DFT results

Within MACE-MPA-0 (machine-learned potential), rocksalt LaN (space group Fm-3m, no. 225) (at 9 GPa) is found to have an average volume per atom of 17 Å³/atom. In the lab, LaN (Fm-3m) at ambient pressure shows a volume of 18.50 Å³/atom (diffraction).